anduoite (RuAs2), uniaxially strained by +1% along [010] by PBEsol (remark: doubtful: the k-points may have missed a band edge, or a crossing of bands) -> calculated VBM–CBM gap 0.4 eV [measured: unstrained RuAs2 (Pnnm): band gap 0.69 eV (powder, temperature-dependent resistivity)]
monoclinic Cd3ZnSe2Te2 in Cm, No. 8, uniaxially strained by -1% along [001] by PBE -> calculated VBM–CBM gap 0.4 eV
tetragonal RbGa3 in I-4m2, No. 119, biaxial ε_∥ = +2.4%, (100) plane by HSE06@PBE (remark: doubtful: the k-points may have missed a band edge, or a crossing of bands) -> calculated VBM–CBM gap 0.3 eV
HgAsSe2 in R-3m, on the lattice of HgSbSe2 by r2SCAN -> calculated VBM–CBM gap 0.0 eV
rhombohedral ZrTi3MoN5 in R3m, No. 160, biaxial ε_∥ = -0.8%, (0001) plane by PBEsol -> calculated VBM–CBM gap 0.0 eV
monoclinic HfTi3N4 in C2/m, No. 12, (001) in-plane biaxial strain of +4.5%, no out-of-plane cell relaxation by revTPSS -> calculated VBM–CBM gap 0.0 eV
TiSnS4, sheet, +2.4% biaxial strain in its plane by r2SCAN -> calculated VBM–CBM gap 0.5 eV
tetragonal Hf2Ag in I4/mmm, No. 139, at 1.5 GPa by SCAN -> calculated VBM–CBM gap 0.0 eV